compound & symmetry & functional & volume [Å³/atom] & experiment \\
\hline
bertrandite (Be4Si2O7(OH)2) & - & vdW-DF2 & 9.4 & volume = 8.94 Å³/atom (diffraction) \\
C15 HfV2 & Fd-3m, no. 227 & BLYP & 16.8 & volume = 16.87 Å³/atom (diffraction) \\
K2AgIn3Se6 & C2/c, no. 15 & vdW-DF-cx & 30.1 & volume = 29.69 Å³/atom (293 K, diffraction) \\
Sr(NO3)2 & Pa-3, no. 205 & r2SCAN+rVV10 & 12.7 & volume = 13.09 Å³/atom (diffraction) \\
hexagonal CuS & - & r2SCAN & 16.8 & volume = 17.01 Å³/atom (diffraction) \\
Gd2CuO4 & I4/mmm, no. 139 & PBE & 13.1 & volume = 12.85 Å³/atom (diffraction) \\
Tl2TeBr6 & P4/mnc & LAK & 34.9 & volume = 33.10 Å³/atom (diffraction) \\
1T-ZrS2 & - & r2SCANh & 24.0 & - \\
Cs2ZnSn3Se8 & P2_12_12_1, no. 19 & vdW-DF2 & 36.8 & volume = 32.44 Å³/atom (293 K, diffraction) \\
sulvanite Cu3VS4 & - & LDA & 18.0 & volume = 19.59 Å³/atom (diffraction) \\
Mg2Si & Fm-3m, no. 225 & HSE06 & 21.2 & volume = 21.34 Å³/atom (diffraction) \\
karrooite (MgTi2O5) & Cmcm & LDA & 11.0 & volume = 11.37 Å³/atom (diffraction) \\
Heusler Ni2MnSn & - & r2SCAN & 13.6 & volume = 13.91 Å³/atom (diffraction) \\
alpha-SnSe & Pnma, no. 62 & revPBE & 30.1 & SnSe (Fm-3m): volume = 27.27 Å³/atom (diffraction) \\
cotunnite (PbCl2) & Pnma & revPBE & 43.4 & volume = 25.91 Å³/atom (diffraction) \\
double perovskite Cs2NaFeCl6 & Fm-3m, no. 225 & r2SCAN0 & 27.7 & volume = 27.64 Å³/atom (300 K, diffraction) \\
1T-ZrSe2 & - & vdW-DF2 & 28.5 & - \\
D022 NbAl3 & - & B3LYP & 16.1 & - \\
bcc W & - & OFR2 & 15.7 & volume = 15.85 Å³/atom (298 K, diffraction) \\
CrF3 & R-3c, no. 167 & r2SCAN & 11.7 & - \\
LuNiSi3 & Cmmm, no. 65 & OFR2 & 15.5 & - \\
Ag2Nb(S2)(P2S6) & Pnma, no. 62 & PBE+D3 & 20.6 & volume = 20.92 Å³/atom (diffraction) \\
OsSe2 & Pa-3 & vdW-DF3-opt2 & 17.9 & volume = 17.52 Å³/atom (diffraction) \\
Ba3NiTa2O9 & P-3m1, no. 164 & r2SCAN+D4 & 13.5 & volume = 13.53 Å³/atom (diffraction) \\
α-Bi2O2(SeO3) & Aem2 & r2SCAN0 & 16.0 & volume = 15.91 Å³/atom (293 K, diffraction) \\
Cs2SnI6 double perovskite & - & r2SCANh & 45.9 & volume = 43.67 Å³/atom (293 K, diffraction) \\
AuBe5-type ZrNi5 & - & r2SCAN0 & 12.8 & - \\
tetragonal CsPb2Br5 & - & B3LYP & 40.0 & - \\
α-TiPt & - & HSE06+D3 & 14.6 & TiPt (Pm-3m): volume = 16.26 Å³/atom (diffraction) \\
KSb5S8 & Pc, no. 7 & rev-vdW-DF2 & 25.8 & - \\
Zr2Ga & I4/mcm, no. 140 & r2SCAN+D4 & 20.2 & volume = 20.39 Å³/atom (diffraction) \\
half-Heusler TiNiSb & - & r2SCANh & 17.2 & volume = 16.87 Å³/atom (diffraction) \\